Computed values

Task: estimate the PET-MAD-S 1.6 (machine-learned potential) result for PbCdS2 [P3m1].
Answer: mean atomic volume 29.9 Å³ per atom

Q: What does HSE06 give for CdZn2STe2 [C222] ((001) biaxial strain, ε = +2%)?
A: The mean atomic volume is 25.4 Å³ per atom.

Q: What does PBEsol give for Re3Si [Fm-3m]?
A: The density of states within about 0.2 eV of the Fermi energy is 0.788 states/eV per atom, the mean Fermi velocity ⟨v_F⟩ is 3.954 10⁵ m/s, the G_VRH is 50.63 GPa, the E_Hill is 144.6 GPa, the single-crystal elastic constant C11 is 392.1 GPa and the single-crystal elastic constant C12 is 303.7 GPa.

Task: estimate the SOGGA11 result for Ir4Pt5 [I4/mmm] (remark: doubtful: it includes the strain energy of another functional's geometry).
Answer: enthalpy of formation 0.08 eV atom⁻¹

Q: What does HSE12 give for PNO2F6 [C2/m]?
A: The calculated direct gap E_g,dir is 6.356 eV.

Task: estimate the r²SCAN result for HfRuSi [P-62m].
Answer: unit-cell parameter a 6.623 Å, cell parameter along the c axis 3.664 Å, density 11.01 g cm⁻³ and average nearest-neighbor distance 2.558 Å
In the lab, HfRuSi (P-62m) shows a = 6.643, c = 3.646 Å.

Task: estimate the HSE06 result for Hf3B2N [P-3m1] (uniaxial strain ε = +2.4% along [0001]).
Answer: calculated bandgap 0.00 eV

Q: What does r2SCAN+rVV10 give for W2Se3Te [R3m]?
A: The bulk elastic modulus is 48 GPa.

Q: What does LDA give for TiRh [P4/mmm] (ε = +3% along [001], all other strain components zero)?
A: The mean Fermi velocity ⟨v_F⟩ is 3.579 10⁵ m/s, the total energy per atom referenced to zero strain is 11.47 meV per atom and the σ_uniaxial (tensile > 0) is 8.537 GPa.

Task: estimate the PBEsol result for LuMnRuGe2 [I-4m2].
Answer: density 9.628 g cm⁻³, average nearest-neighbor distance 2.546 Å, unit-cell parameter a 3.961 Å, cell parameter along the c axis 10.47 Å and avg. NN distance at the Lu site (16 neighbors) 3.171 Å

Task: estimate the r²SCAN result for isoferroplatinum (FePt3) (remark: not the ground state).
Answer: unit-cell parameter a 3.891 Å, density 18.08 g cm⁻³, average nearest-neighbor distance 2.751 Å, d_min(Pt–first shell) 2.751 Å and distance from Pt to its farthest first-shell neighbor 2.751 Å
Measurements on FePt3 (Pm-3m) find a = 3.88 Å (L1_2) and a density of 18.42 g/cm³ (isoferroplatinum, calculated from X-ray cell).

Q: What does PBEsol give for GaAl6P6Sb [R3m]?
A: The density of states within about 0.4 eV of the Fermi energy is 0.064 states/eV per atom.

Q: What does SG4 give for ordered Si0.5Sn0.5 [P4122]?
A: The enthalpy of formation is 0.15 eV atom⁻¹.

Task: estimate the TPSS result for CsAlTe2 [Ama2].
Answer: conduction-band effective mass 0.73 m₀

Q: What does r²SCAN give for ordered ScIn0.5Ga0.5O3 [R3] (uniaxial strain ε = +1.5% along [11-20])?
A: The calculated direct gap E_g,dir is 3.865 eV.

Task: estimate the PBEsol result for Cs2GeClBr3 [Immm].
Answer: enthalpy of formation -1.49 eV atom⁻¹

Q: What does HSEsol give for TiNbGaC [P-6m2]?
A: The density of states within about 0.2 eV of the Fermi energy is 0.236 states/eV per atom.

Task: estimate the SevenNet-l3i5 (machine-learned potential) result for WPd4 [I4/m].
Answer: bulk elastic modulus 201 GPa

Q: What does PBEsol give for ordered Mg0.4Hg0.4Zn0.2Te [I-4m2] (remark: doubtful)?
A: The cell parameter along the c axis is 31.94 Å.

Task: estimate the r²SCAN result for CO2 (carbon dioxide) [P21/c].
Answer: lowest zone-center optical phonon frequency (negative if imaginary) 65.72 cm^-1, average ε_∞ 2.873 and directionally averaged long-wavelength refractive index 1.695
When CO2 (cubic) is measured, the refractive index is 1.4 (at 589 nm, solid CO2).

Q: What does LDA give for ordered InSb0.5As0.5 [P-4m2] (uniaxial strain ε = +0.5% along [110])?
A: The mean atomic volume is 30.7 Å³ per atom.

Q: What does PET-MAD-S 1.6 (machine-learned potential) give for Au4SrAs2 [R-3m]?
A: The G_VRH is 10.61 GPa, the E_Hill is 30.32 GPa, the single-crystal elastic constant C11 is 118.9 GPa, the single-crystal elastic constant C12 is 85.82 GPa, the single-crystal elastic constant C13 is 41.77 GPa and the single-crystal elastic constant C33 is 89.07 GPa.

Task: estimate the rev-vdW-DF2 result for a two-dimensional structure of SnSeTe (+3% in-plane biaxial strain).
Answer: electron work function 5.80 eV

Q: What does MACE-MPA-0 (machine-learned potential) give for Sr2SnRuO6 [C2/m]?
A: The enthalpy of formation is -2.11 eV atom⁻¹.